DFT results

| formula | space group | system | theory | remark | result | expt. |
|---|---|---|---|---|---|---|
| VMnGa | I4mm | - | MN12-L | - | density of states within about 0.2 eV of the Fermi level 0.865 states/eV per atom; mean Fermi velocity 2.692 10⁵ m/s | - |
| CaAuAs | P-6m2 | uniaxial strain ∥ [1-100]: +1.5% | r²SCAN | - | lowest optical phonon at the zone centre (negative if imaginary) 31.03 cm⁻¹ | - |
| Al4N3P | Pmm2 | - | HSEsol | - | bulk modulus 167 GPa | - |
| chalcopyrite CdSnP2 | I-42d | - | MACE-MPA-0 (machine-learned potential) | - | volume 26.3 Å³/atom | - |
| CaLu2O4 | Fd-3m | - | PET-OMat-S+D3(BJ) (machine-learned potential) | - | longitudinal speed of sound in a polycrystal 5.021 km/s; transverse speed of sound in a polycrystal 2.460 km/s; elastic Debye temperature 335.5 K | - |
| Ba3Ti2O7 | Fmm2 | uniaxial strain ∥ [010]: -0.75% | r²SCAN | - | longest distance from Ba to its first shell of neighbours 2.959 Å; mean transverse strain 0.301 % | - |
| Pt5AgSi | P4/mmm | - | r²SCAN | - | phonon-limited resistivity at 300 K 13.4 μΩ cm | - |
| ZrMoSe3Te | P3m1 | - | r2SCAN+rVV10 | - | volume 24.0 Å³/atom | - |
| Hf2Mn3Ir | R-3m | -3% biaxial strain in the (11-20) plane | GGA-PBEsol | not the ground state; doubtful; without LO-TO splitting | top optical phonon 347 cm-1 | - |
| RuNiIr | I4mm | - | rev-vdW-DF2 | - | energy of formation 0.06 eV/atom | - |
| Nb2V3Zn | Amm2 | - | GGA-PBEsol | - | longitudinal speed of sound in a polycrystal 5.384 km/s; transverse speed of sound in a polycrystal 2.176 km/s; elastic Debye temperature 299.8 K | - |
| LaTi3 | Cmmm | lattice fixed to that of LaSc3 | GGA-PBEsol | - | net moment 0.08 μB/atom | - |
| Li2PtO3 | C2/m | - | SevenNet-l3i5 (machine-learned potential) | - | bulk modulus 97 GPa | - |
| CaMnS2O8 | C2/m | - | r²SCAN | doubtful: two programs disagree under PBEsol | lowest optical phonon at the zone centre (negative if imaginary) -40.31 cm⁻¹ | - |
| VNiGa | I4mm | - | r2SCAN+rVV10 | - | volume 12.3 Å³/atom | - |
| Au2AsPSe8 | P1 | - | rVV10 | - | lattice constant a 6.001 Å; lattice constant b 7.396 Å; lattice constant c 8.130 Å; density 5.403 g/cm³; mean distance to the nearest neighbour 2.362 Å | - |
| Li3H2F | Immm | - | PET-MAD-S 1.6 (machine-learned potential) | - | energy of formation -1.36 eV/atom | - |
| Sc2AlGaN4 | C2/m | - | r²SCAN | - | static permittivity 35.6 | - |
| ordered GaP0.75As0.25 | R3m | - | GGA-PBEsol | - | volume 20.7 Å³/atom | - |
| MgY2SiO6 | I4/m | - | r²SCAN | - | energy of formation -3.46 eV/atom | - |
| LuYO3 | P21/m | - | MACE-MPA-0 (machine-learned potential) | - | energy of formation -3.59 eV/atom | - |
| rock-salt GaN | Fm-3m | - | PBEsol+SOC | - | calculated band gap 0.56 eV | GaN (wurtzite, P63mc): band gap = 3.5 eV |
| Ni6InSn | P-6m2 | - | DFT-LDA | - | density of states within about 0.2 eV of the Fermi level 0.994 states/eV per atom | - |
| CaMgSeS | Amm2 | uniaxial strain ∥ [010]: -3.6% | HSE | - | calculated smallest direct gap 3.647 eV; energy relative to the unstrained cell 6.672 meV/atom; uniaxial stress, positive in tension -2.524 GPa | - |
| SrCaCuGa | Amm2 | lattice fixed to that of SrCaPdGa | GGA-PBEsol | - | density of states within about 0.2 eV of the Fermi level 0.814 states/eV per atom; mean Fermi velocity 3.841 10⁵ m/s; Drude plasma energy (mean over directions) 4.162 eV; resistivity times mean free path, ρλ (mean over directions) 14.45 10⁻¹⁶ Ω m² | - |
| CdRhNiIn | F-43m | - | RPA@r2SCAN | - | energy of formation -0.22 eV/atom | - |
| LiBaBi | P4/nmm | - | GGA-PBEsol | - | bulk modulus 30 GPa | - |
| monoclinic WP2 | - | - | MACE-MPA-0 (machine-learned potential) | - | volume 14.9 Å³/atom | volume = 14.60 Å³/atom (diffraction) |
| MgHg2Zn3Te6 | P3m1 | - | r2SCAN+D3(BJ)-ATM | - | volume 31.2 Å³/atom | - |
| ordered Cd0.5Hg0.5O | P63/mmc | - | MACE-MPA-0 (machine-learned potential) | without LO-TO splitting | top optical phonon 653 cm-1 | - |
| B4P3N | Imm2 | - | DFT-LDA | - | volume 14.0 Å³/atom | - |
| 2H-WS2 | - | +3% [11-20] uniaxial strain, lateral dimensions fixed | PET-OMAD-S+D3(BJ) (machine-learned potential) | - | energy relative to the unstrained cell 11.63 meV/atom; uniaxial stress, positive in tension 7.336 GPa | - |